Simulation summary

| Crystal | Symmetry | Case | Functional | Remark | Calculated band gap [eV] | experiment |
|---|---|---|---|---|---|---|
| WSnO4 | Pnna | - | PBE0@PBE | - | 2.46 | band gap = 1.7 eV (α (orthorhombic), indirect, approximate) |
| δ-TiH$_2$ | Fm$\bar{3}$m | (110) biaxial strain, ε = -2.25% | PBE | - | 0.00 | unstrained TiH2 (Fm-3m): band gap = 0 eV (metallic, no gap) |
| Si-XII | - | - | vdW-DF-C09 | - | 0.00 | Si (crystalline, Fd-3m): band gap = 1.1 eV |
| ordered W$_{0.75}$Mo$_{0.25}$S$_2$ | Pm | - | HSEsol | - | 0.00 | W0.75Mo0.25S2 (alloy, P63/mmc): optical gap = 1.9 eV (1 layer, reflectance contrast at room temperature) |
| WSiGe | P3$_2$12 | uniaxial [0001] strain of +1.5%, laterally clamped | r2SCAN+D3(BJ)-ATM | doubtful: the gap is so narrow that the bands may be crossed or inverted | 0.07 | - |
| K$_2$SeO | P6$_3$mc | - | LDA | - | 0.76 | - |
| h-BN | P6$_3$/mmc | - | HSE06@PBE | - | 4.81 | band gap = 6.4 eV (hexagonal, approximate) |
| ZnHg$_2$Mg$_3$Te$_6$ | P3m1 | - | rVV10+SOC | doubtful: the gap is so narrow that the bands may be crossed or inverted | 0.06 | - |
| Au$_7$InO$_4$ | C2/m | (100) biaxial strain, ε = +2% | HSE06@PBE | - | 1.23 | - |
| Mg$_2$Na$_2$CS | P4mm | (001) biaxial strain, ε$_∥$ = +1.5%, ε$_⊥$ = 0 | HSE06@PBE | - | 1.20 | - |
| SnCd$_2$Pb$_2$S$_5$ | R3m | - | HSEsol | - | 0.94 | - |
| CuInO | Cmme | - | PBE+U+D3(BJ) | - | 0.00 | - |
| PtZrS$_4$ | P2/m | - | HSE06 | - | 1.28 | - |
| TaNbCN | Cm | Cm order with 75% unlike pairs | PW91 | - | 0.00 | - |
| GeSb$_2$Te$_4$ | - | 2D slab, uniaxial ε = +2% along the shortest lattice translation | PBEsol+SOC | - | 0.41 | - |
| Y$_2$Si$_3$As$_4$O$_3$ | P$\bar{4}$2$_1$m | - | rSCAN | - | 1.12 | - |
| VTa$_2$C$_3$ | C2/c | - | PBEsol | - | 0.00 | - |
| wurtzite CdS | - | - | HSE06 | - | 1.87 | band gap = 2.4 eV (greenockite) |
| tetragonal SnSrO$_3$ | I4/mcm | under 2.5 GPa | r²SCAN | - | 2.69 | SnSrO3 (Pnma) at ambient pressure: band gap = 3.9 eV (powder, 295 K, UV-Vis-NIR reflectance) |
| GeBi$_2$S$_2$Te$_2$ | R3m | under 1.5 GPa | r²SCAN | - | 0.16 | - |
| Ge$_2$SiC | R3m | under 8 GPa | revTPSS | - | 0.00 | - |
| AlTlZrAs$_2$ | P$\bar{4}$m2 | - | PBEsol | - | 0.00 | - |
| ordered In$_{0.5}$Ga$_{0.25}$Al$_{0.25}$N | Pm | - | HSE06@PBE | - | 1.73 | - |
| ordered W$_{0.5}$Mo$_{0.5}$S$_{1.5}$Se$_{0.5}$ | Cm | (100) biaxial strain, ε = -1.5% | r2SCAN+rVV10 | - | 0.90 | - |
| ordered Ga$_{0.75}$Al$_{0.25}$P$_{0.5}$As$_{0.5}$ | Cm | under uniaxial strain of -0.75% in the [001] direction | HSEsol | - | 1.88 | - |
| LuLaTl$_2$S$_4$ | C2/m | lattice fixed to that of Cs$_2$LaLuS$_4$ | HSE06@PBE | - | 2.68 | - |
| Sn2SSe3 | P-3m1 | +2% uniaxial strain along [1-100], other dimensions held | HSE06@PBE | - | 1.07 | - |
| ordered Cd$_{0.5}$Mg$_{1.5}$SnO$_4$ | Imm2 | - | PBEsol | - | 2.02 | - |
| tetragonal BaC$_2$ | I4/mmm | - | GW (G0W0 from PBE) | - | 3.27 | - |
| HfCo$_2$Si$_2$ | I4/mmm | (001) biaxial strain, ε = +0.8% | r²SCAN | - | 0.00 | - |
| ordered Mg$_{0.5}$Zn$_{0.5}$O | P3m1 | ordered, space group P3m1, 50% unlike pairs | HSE06@PBE | - | 3.58 | Mg0.5Zn0.5O (alloy, P63mc): band gap = 4.5 eV (film) |
| Hg$_2$NI | R3m | under 2 GPa | HSEsol | - | 0.00 | - |